First-principles data

Compound & Symmetry & Case & Method & Remark & Result & observed \\
\hline
Ta3VW2C3 & P3m1 & - & optB86b-vdW & - & electronic density of states near the Fermi level (within about 0.2 eV) 0.413 states/eV per atom & - \\
cubic Ag5Sr & F-43m, #216 & constrained to the CaAg5 lattice & WC & - & electronic density of states near the Fermi level (within about 0.2 eV) 0.489 states/eV per atom & - \\
ScRu2RhB2 & Cmmm & - & PBEsol & - & electronic density of states near the Fermi level (within about 0.2 eV) 0.567 states/eV per atom; G_VRH 117.5 GPa; aggregate Young's modulus Y (VRH) 304.2 GPa; free-carrier plasma energy averaged over all directions 4.255 eV; product of resistivity and electron mean free path, averaged over directions 11.74 10⁻¹⁶ Ω m²; Voigt-Reuss-Hill Poisson ratio ν_VRH 0.295 & - \\
Ta2V3Cr & R-3m & on the lattice of Zr2V3Cr & HSE12s & - & electronic density of states near the Fermi level (within about 0.2 eV) 0.491 states/eV per atom & - \\
cubic AuZn3 & Pm-3m, #221 & - & r2SCAN+SOC & - & electronic density of states near the Fermi level (within about 0.2 eV) 0.233 states/eV per atom & - \\
TiNbMoP3 & R3 & - & TM & - & electronic density of states near the Fermi level (within about 0.2 eV) 0.186 states/eV per atom & - \\
TiHfNbIr & F-43m & - & r2SCAN & - & electronic density of states near the Fermi level (within about 0.2 eV) 1.066 states/eV per atom; average electron speed at the Fermi level 3.763 10⁵ m/s; free-carrier plasma energy averaged over all directions 5.642 eV; product of resistivity and electron mean free path, averaged over directions 7.648 10⁻¹⁶ Ω m² & - \\
cubic Co2InTi & Fm-3m, #225 & constrained to the HfCo2In lattice & PBEsol+SOC & - & electronic density of states near the Fermi level (within about 0.2 eV) 0.491 states/eV per atom; largest atomic spin magnetic moment 0.734 Bohr magnetons; largest orbital moment magnitude on any atom 0.031 Bohr magnetons & - \\
tetragonal C4Ti4V & I4/m, #87 & - & optB88-vdW+SOC & - & electronic density of states near the Fermi level (within about 0.2 eV) 0.571 states/eV per atom & - \\
cubic AlCu4Hf & F-43m, #216 & - & PBEsol & - & electronic density of states near the Fermi level (within about 0.2 eV) 0.468 states/eV per atom; G_VRH 56.61 GPa; aggregate Young's modulus Y (VRH) 151.5 GPa; single-crystal elastic constant C11 201.0 GPa; single-crystal elastic constant C12 133.5 GPa; single-crystal elastic constant C44 80.05 GPa & - \\
trigonal C3Ge4Sn & P3m1, #156 & - & r2SCAN & - & electronic density of states near the Fermi level (within about 0.2 eV) 0.164 states/eV per atom & - \\
orthorhombic barium zirconium selenide & Cmmm, #65 & constrained to the BaZrS3 lattice & PBEsol & - & electronic density of states near the Fermi level (within about 0.2 eV) 0.081 states/eV per atom & - \\
InRhPdZn & F-43m & on the lattice of CdRhPdZn & r2SCAN+rVV10 & - & electronic density of states near the Fermi level (within about 0.2 eV) 0.458 states/eV per atom; average electron speed at the Fermi level 5.656 10⁵ m/s & - \\
orthorhombic HfMo & Cmme, #67 & - & PBEsol & - & electronic density of states near the Fermi level (within about 0.2 eV) 1.034 states/eV per atom; average electron speed at the Fermi level 3.940 10⁵ m/s & - \\
cubic Fe2Ni & Fd-3m, #227 & - & optB86b-vdW & - & electronic density of states near the Fermi level (within about 0.2 eV) 0.872 states/eV per atom; spin polarisation near the Fermi level -26.96 %; largest atomic spin magnetic moment 2.010 Bohr magnetons & - \\
rhombohedral AlAu2Sr & R-3m, #166 & constrained to the SrPt2Al lattice & PBEsol & - & electronic density of states near the Fermi level (within about 0.2 eV) 0.488 states/eV per atom; average electron speed at the Fermi level 7.114 10⁵ m/s; free-carrier plasma energy averaged over all directions 6.264 eV; intraband plasma frequency ωp (E ∥ ab) 7.316 eV; product of resistivity and electron mean free path, averaged over directions 10.83 10⁻¹⁶ Ω m²; in-plane ρλ product 8.183 10⁻¹⁶ Ω m² & - \\
A15 trichromium silicide & - & - & r2SCAN & - & electronic density of states near the Fermi level (within about 0.2 eV) 0.654 states/eV per atom & - \\
TiCo2Pt & P4/mmm & -2.25% biaxial strain in the (001) plane, other dimensions held & r2SCAN & doubtful & electronic density of states near the Fermi level (within about 0.2 eV) 0.517 states/eV per atom; average electron speed at the Fermi level 3.151 10⁵ m/s; spin polarisation near the Fermi level -89.51 %; largest atomic spin magnetic moment 1.355 Bohr magnetons; elastic strain energy 21.92 meV/atom; average in-plane stress (σxx + σyy)/2 (tensile > 0) -12.85 GPa & - \\
WV2N & C2/m & - & r2SCAN & - & electronic density of states near the Fermi level (within about 0.2 eV) 0.661 states/eV per atom; average electron speed at the Fermi level 3.947 10⁵ m/s; free-carrier plasma energy averaged over all directions 5.484 eV; product of resistivity and electron mean free path, averaged over directions 7.898 10⁻¹⁶ Ω m² & - \\
monoclinic C2FeN2S2 & C2/m, #12 & - & BEEF-vdW & not the ground state & electronic density of states near the Fermi level (within about 0.2 eV) 0.486 states/eV per atom; spin polarisation near the Fermi level -100 %; largest atomic spin magnetic moment 3.453 Bohr magnetons & ordered moment 4.95 μB (for Fe, 10 K, neutron powder diffraction) \\
orthorhombic CuHfNiPt & Pmmm, #47 & - & HSE03 & - & electronic density of states near the Fermi level (within about 0.2 eV) 0.541 states/eV per atom; average electron speed at the Fermi level 4.013 10⁵ m/s & - \\
orthorhombic HfPd & Cmcm, #63 & - & r2SCAN-L & - & electronic density of states near the Fermi level (within about 0.2 eV) 0.636 states/eV per atom; average electron speed at the Fermi level 3.157 10⁵ m/s & - \\
tetragonal Au4Sc & I4/m, #87 & uniaxial strain ∥ [110]: +2.4% & WC & - & electronic density of states near the Fermi level (within about 0.2 eV) 0.283 states/eV per atom & - \\
rhombohedral niobium(IV) sulfide & R-3m, #166 & under 1 GPa & r2SCAN+rVV10 & - & electronic density of states near the Fermi level (within about 0.2 eV) 0.606 states/eV per atom; average electron speed at the Fermi level 4.440 10⁵ m/s & - \\